r²SCAN+rVV10 run on Li3GaF6 (R3) finished: volume per atom = 9.5 Å³ per atom; vs observed: Li3GaF6 (C2/c): volume 10.22 Å³/atom (293 K, diffraction)
DFT-r2SCAN run on Ba2Al3Si (Pmm2), (111) facet finished: surface energy σ = 0.71 J/m²
DFT-r2SCAN run on HfZrP (Pnma) finished: K0 = 136 GPa
RPBE run on Mn11Sn8 (Pnma), (001) surface (remark: on (001), next to Mn and Sn) finished: dissociative chemisorption energy of N2 with fragments on neighbouring sites at the RPBE level = 0.02 eV
a hybrid's calculation of manganese's light (HSE06 ΔSCF on r²SCAN+U's structure, scaled to measurement) run on Ca2ScTaO6 (P2_1/c) finished: Mn²⁺ photoluminescence (PL) energy = 1.985 eV
DFT-r2SCAN run on rock-salt MgS (Fm-3m) finished: ΔHf = -1.68 eV/atom; vs observed: formation enthalpy -346 kJ/mol (298.15 K)
r²SCAN+U ΔSCF, scaled to measurement run on Ca5Al6O14 (Cmc21) finished: estimated lowest 4f→5d absorption energy of Ce³⁺ = 3.53 eV
band alignment (HSE06, as a correction to r²SCAN+rVV10) run on Ag2CdSiTe4 (I-42m), (001) surface finished: band-edge margin for hydrogen production at pH 7 with the HSE06 hybrid functional = 0.28 eV, band-edge overpotential for oxygen evolution χ(O₂) at pH 7 (HSE06) = -0.26 eV, minimum HSE06 band-edge margin of the lowest-energy surface for straddling the water redox potentials at neutral pH = -0.26 eV
DFT-r2SCAN run on Ti2Ga (P6_3/mmc) finished: crystal density = 5.68 g/cm3, formation energy ΔEcp relative to the most competing phases = -6 meV/atom, cohesive energy of the solid = 4.53 eV/atom, Fermi-level density of states = 0.70 per eV per atom
r²SCAN+rVV10 run on Sc3CuSi2 (Pnma), (101) surface finished: WF = 3.02 eV
DFT-r2SCAN run on SrCoGe2O6 (C2/c), (13-1) facet (remark: perhaps lowered by a distortion) finished: surface energy σ = 0.83 J/m²
DFT-r2SCAN run on Cu2HgSiS4 (Pmn21), (010) surface finished: surface energy σ = 0.22 J/m²